Simulation summary

At the DFT (PBEsol) level, half-Heusler PtScSb shows a modulus of rigidity (Hill average) of 58.69 GPa, a modulus of elasticity (Hill average) of 152.3 GPa, a C11 of 188.8 GPa, a C12 of 93.24 GPa and a C44 of 67.36 GPa.
According to PET-OMat-S (machine-learned potential), Sn2Si2CGe3 in R3m has a modulus of rigidity (Hill average) of 16.24 GPa, a modulus of elasticity (Hill average) of 44.66 GPa, a C11 of 66.98 GPa, a C12 of 57.57 GPa, a C13 of 40.27 GPa and a C33 of 138.9 GPa.
At the EAM (force field) level, Fe2Pd in P-6m2 shows a modulus of rigidity (Hill average) of 43.15 GPa, a modulus of elasticity (Hill average) of 117.2 GPa, a C11 of 213.4 GPa, a C12 of 135.8 GPa, a C13 of 82.57 GPa and a C33 of 213.4 GPa.
At the SevenNet-0 (machine-learned potential) level, AlGaInN3 in Cm shows a modulus of rigidity (Hill average) of 78.27 GPa and a modulus of elasticity (Hill average) of 202.8 GPa.
According to PET-OMat-S (machine-learned potential), InGa2P2Sb in I-4m2 has a modulus of rigidity (Hill average) of 33.33 GPa, a modulus of elasticity (Hill average) of 83.51 GPa, a C11 of 107.7 GPa, a C12 of 20.06 GPa, a C13 of 41.03 GPa and a C33 of 87.31 GPa.
At the DFT (PBEsol) level, rock-salt SnS in Fm-3m (remark: doubtful) shows a modulus of rigidity (Hill average) of 31.50 GPa, a modulus of elasticity (Hill average) of 81.54 GPa, a C11 of 159.0 GPa, a C12 of 19.68 GPa, a C44 of 17.31 GPa and a ν (Hill average) of 0.294. Measurements on SnS (Pnma) find a shear modulus of 23.1 GPa (at room temperature, from the speeds of sound, on a sintered polycrystal), a Young's modulus of 39.6 GPa (ultrasonic pulse echo) and a Poisson's ratio of 0.37 (ultrasonic pulse echo).
At the PET-OMat-S (machine-learned potential) level, Ag2Ir3Ru5 in Cmmm shows a modulus of rigidity (Hill average) of 109.4 GPa, a modulus of elasticity (Hill average) of 283.9 GPa, a ν (Hill average) of 0.298, a longitudinal sound speed in the polycrystalline material of 5.092 km s⁻¹, an aggregate shear-wave velocity V_S of 2.733 km s⁻¹ and an elastic-constant Debye temperature T_D of 370.8 K.
According to PET-OMat-S (machine-learned potential), PbZnMg10 in P-62m has a modulus of rigidity (Hill average) of 11.92 GPa, a modulus of elasticity (Hill average) of 32.03 GPa, a C11 of 52.48 GPa, a C12 of 28.44 GPa, a C13 of 23.68 GPa and a C33 of 51.25 GPa.